Task: estimate the LDA result for AlGaN2 (P3m1, No. 156).
Answer: E_f -1.29 eV atom⁻¹

Task: estimate the PBE+D3 result for Al3InSb2As2 (Pmm2, No. 25).
Answer: directional harmonic mean hole mass ⟨1/mh*⟩⁻¹ 0.123 m_0, modulus of rigidity (Hill average) 31.26 GPa, Hill-averaged Young's modulus 79.02 GPa, Poisson's ratio νH in the Hill approximation 0.264 and theoretical Vickers hardness (Hv, empirical model) 4.720 GPa

Q: What does SevenNet-l3i5 (machine-learned potential) give for Al4PAsSb2 (R3m)?
A: The B0 is 57 GPa.

Q: What does PBEsol give for TiBiFe2O6 (R3, No. 146)?
A: The magnetic moment per atom is 0.01 μ_B/atom.

Task: estimate the PBE result for HfO2 (P3221, No. 154).
Answer: E_f -3.34 eV atom⁻¹
Experiment gives HfO2 (phase not stated) a formation enthalpy of -271.1 kcal/mol (298 K).

Task: estimate the PBE+D3(BJ) result for AlB3N4 (Pmm2, No. 25).
Answer: lattice parameter along the a axis 2.641 Å, unit-cell parameter b 6.326 Å, c-axis length 4.714 Å, ρ_calc 2.434 g/cm^3 and mean nearest-neighbour (NN) spacing 1.501 Å

Task: estimate the PBE result for YSc2InN4 (P2/m) (remark: without LO-TO splitting).
Answer: highest phonon wavenumber at q = 0 (without LO–TO splitting) 595 1/cm

Q: What does PBEsol give for Cr2MnPt3Ni2 (Cmmm, No. 65) (remark: not the ground state)?
A: The average volume per atom is 13.0 A^3/atom.

Q: What does r2SCAN give for NaRhO2 (R-3m, No. 166) (remark: doubtful)?
A: The density of states N(E) averaged over approximately EF ± 0.2 eV is 0.110 states/eV per atom.

Q: What does r2SCAN give for wurtzite CdS (remark: doubtful)?
A: The mean nearest-neighbour (NN) spacing is 2.547 Å.

Q: What does PET-MAD-S 1.6 (machine-learned potential) give for a 2D slab of MoReS2Se2 (in-plane uniaxial ε = +1.5%, ⊥ shortest lattice translation)?
A: The strain energy is 1.219 meV/atom and the 2D uniaxial stress σ (positive in tension) is 0.861 N/m.

Task: estimate the PBE result for VPt2Se4Te2 (P-3m1, No. 164) (4 GPa).
Answer: magnetic moment per atom 0.17 μ_B/atom

Q: What does PBEsol give for α-CsPbBr3 (-1% uniaxial deformation along [110]) (remark: without LO-TO splitting)?
A: The highest phonon wavenumber at q = 0 (without LO–TO splitting) is 96 1/cm.

Task: estimate the BLYP result for Ga2PSb (R-3m, No. 166) (in the In2PSb lattice) (remark: doubtful).
Answer: density of states at the Fermi energy 0.693 states/eV per atom and ⟨vF⟩ 7.948 10⁵ m/s

Task: estimate the PET-OMAD-S (machine-learned potential) result for tetragonal Sr2MgMoO6.
Answer: average volume per atom 12.2 A^3/atom
When Sr2MgMoO6 (P-1) is measured, the volume is 12.27 Å³/atom (diffraction).

Q: What does SevenNet-l3i5 (machine-learned potential) give for CoRuAl (F-43m, No. 216)?
A: The modulus of rigidity (Hill average) is 23.50 GPa, the Hill-averaged Young's modulus is 67.47 GPa, the stiffness matrix element C11 is 210.0 GPa, the stiffness matrix element C12 is 156.9 GPa, the stiffness matrix element C44 is 21.65 GPa and the Poisson's ratio νH in the Hill approximation is 0.436.

Task: estimate the PBEsol result for cubic Sr2ZnMoO6.
Answer: average volume per atom 12.4 A^3/atom
In experiments on Sr2ZnMoO6 (I4/m), the volume is 12.46 Å³/atom (diffraction).

Task: estimate the GW (G0W0 from PBE) result for GaAlAsSb (R3m, No. 160) (3 GPa).
Answer: calculated bandgap 1.08 eV

Task: estimate the PBEsol result for MnFeCoNi9 (Amm2, No. 38).
Answer: ρ_calc 9.087 g/cm^3, mean nearest-neighbour (NN) spacing 2.445 Å, lattice parameter along the a axis 3.488 Å, unit-cell parameter b 4.938 Å, c-axis length 14.81 Å and ⟨dNN⟩ (Co site, 12-fold coordination) 2.454 Å

Q: What does LDA give for Hf3ZrO8 (C2/m, No. 12) (-1% (001) biaxial strain)?
A: The me* is 0.74 m_0.

Task: estimate the r2SCAN result for Hf2ZrTiO8 (P-42m, No. 111) (-2.4% (001) biaxial strain).
Answer: me* 2.25 m_0

Q: What does LDA give for Ni6GeSi (P4/mmm, No. 123) (+1% (001) biaxial strain) (remark: doubtful: the average over energy may be far from the value at the Fermi level itself, and can even change the other way)?
A: The density of states N(E) averaged over approximately EF ± 0.2 eV is 0.466 states/eV per atom.

Q: What does PET-MAD-S 1.6+D3(BJ) (machine-learned potential) give for Cs4BiTaF12 (P-3m1)?
A: The average volume per atom is 20.7 A^3/atom.

Q: What does PBEsol give for TiRuO4 (P21/c, No. 14) (2.5 GPa)?
A: The lattice parameter along the a axis is 4.830 Å, the unit-cell parameter b is 4.814 Å, the c-axis length is 4.858 Å, the ρ_calc is 6.262 g/cm^3, the mean nearest-neighbour (NN) spacing is 1.960 Å and the shortest center-to-vertex distance in the Ti coordination polyhedron is 1.960 Å.

Task: estimate the SevenNet-l3i5 (machine-learned potential) result for In3Al (P-6m2, No. 187).
Answer: average volume per atom 25.0 A^3/atom

Q: What does PBE+D3(BJ) give for a 2D slab of Mg2ZnCl6?
A: The calculated min. direct gap is 5.193 eV.

Q: What does PW91 give for TaNb2SbO10 (P4mm)?
A: The calculated min. direct gap is 1.117 eV.

Q: What does WC give for Na6CSe (Pmmm, No. 47)?
A: The E_f is 0.12 eV atom⁻¹.

Task: estimate the MEAM (force field) result for MnFe2CoNi8 (P4/mmm, No. 123) (-1.5% uniaxial deformation along [001]).
Answer: average volume per atom 11.2 A^3/atom

Task: estimate the MACE-MPA-0 (machine-learned potential) result for HfW3S4O4 (Cmmm) (remark: doubtful: it relaxed to a cell whose proportions differ from the given one's by over 8%).
Answer: average volume per atom 16.7 A^3/atom

Q: What does r2SCAN give for FeCo2NiSi8 (P4/mmm, No. 123) (4 GPa)?
A: The average volume per atom is 12.5 A^3/atom.

Q: What does PBEsol give for Ta3GeO8 (I-42m, No. 121)?
A: The minimum optical phonon frequency ω_min at the Γ point (imaginary modes negative) is -111.8 1/cm.